DFT (PBE) run on CsGeI3 (space group R3m) finished: magnetization M = 0.00 μB per atom
r2SCAN+rVV10 run on TlCuTe2 (space group I-42d) finished: calculated density = 7.04 g/cm3, energy above the convex hull of competing phases = 44 meV atom⁻¹, cohesive energy per atom = 3.01 eV per atom, DOS at EF = 0.05 per eV per atom
DFT (r2SCAN) run on Y2Ni2Ga (space group Immm) finished: calculated density = 6.60 g/cm3, energy above the convex hull of competing phases = -10 meV atom⁻¹, cohesive energy per atom = 4.63 eV per atom, DOS at EF = 0.57 per eV per atom
DFT (r2SCAN) run on ScFe4Si2 (space group Pnnm), ISPIN = 1 finished: calculated density = 6.30 g/cm3, cohesive energy per atom = 4.71 eV per atom, DOS at EF = 1.45 per eV per atom
DFT (PBEsol) run on CaCu5-type LaNi5 (space group P6/mmm) finished: cell volume per atom = 13.7 Å³ per atom [measured: volume 14.42 Å³/atom (diffraction)]
r2SCAN+rVV10 run on TiAsSe (space group P4/nmm) finished: bulk elastic modulus = 109 GPa
r2SCAN+rVV10 run on MnThI6 (space group R3) finished: ΔEf = -1.16 eV per atom
r2SCAN+rVV10 run on GdBrF (space group R3m) (remark: the magnetic order is undecided) finished: magnetization M = 0.00 μB per atom
r2SCAN+rVV10 run on Lu2SnTe4 (space group P2/c) finished: calculated density = 6.96 g/cm3, energy above the convex hull of competing phases = 35 meV atom⁻¹, cohesive energy per atom = 4.39 eV per atom
r2SCAN+U run on Co(ClO2)Cl2 (space group Cmcm) finished: calculated density = 2.68 g/cm3, energy above the convex hull of competing phases = 89 meV atom⁻¹
r2SCAN+U run on Co2FeCl7 (space group C2/m) finished: ΔEf = -1.05 eV per atom
DFT (r2SCAN) run on NaAgO2 (space group C2/c) finished: calculated density = 5.46 g/cm3, energy above the convex hull of competing phases = 36 meV atom⁻¹, cohesive energy per atom = 3.16 eV per atom
DFT (r2SCAN) run on NiRhIn2 (space group Fm-3m) finished: ΔEf = -0.28 eV per atom
DFT (r2SCAN) run on Li5OCl3 (space group P4/mmm) finished: shear modulus G = 27.9 GPa, E-modulus = 68 GPa
DFT (r2SCAN) run on KTeO2F (space group Cm) finished: ion-clamped dielectric constant (r²SCAN) = 2.99
r2SCAN+rVV10 run on Ni3Tl2S2 (space group R-3m) (remark: the magnetic order is undecided) finished: magnetization M = 0.06 μB per atom
DFT (PBE) run on ZrNiGe (space group P63mc) finished: cell volume per atom = 16.7 Å³ per atom
DFT (r2SCAN) run on SrCa2WO6 (space group P-1) finished: cell volume per atom = 14.6 Å³ per atom
r2SCAN+rVV10 run on KAg2BS3 (space group Pmmn), gap: HSE06, wavelength: 589, thickness: 500 finished: calculated EP at the smallest direct gap = 0.00 eV
DFT (r2SCAN) run on double perovskite Ba2MgWO6 finished: ΔEf = -3.02 eV per atom
DFT (r2SCAN) run on Th3CuSb6 (space group P4/nmm) finished: calculated density = 8.98 g/cm3, energy above the convex hull of competing phases = 32 meV atom⁻¹, cohesive energy per atom = 4.52 eV per atom, DOS at EF = 0.36 per eV per atom
r2SCAN+rVV10 run on RbSrCl3 (space group I4mm) finished: ΔEf = -2.48 eV per atom
r2SCAN+U run on MnFe(PO4)2 (space group Pmc21) finished: ΔEf = -2.26 eV per atom
DFT (r2SCAN) run on RaRu2O6 (space group P-31m) finished: maximum on-site magnetic moment = 1.60 Bohr magnetons, net magnetization = 0.50 T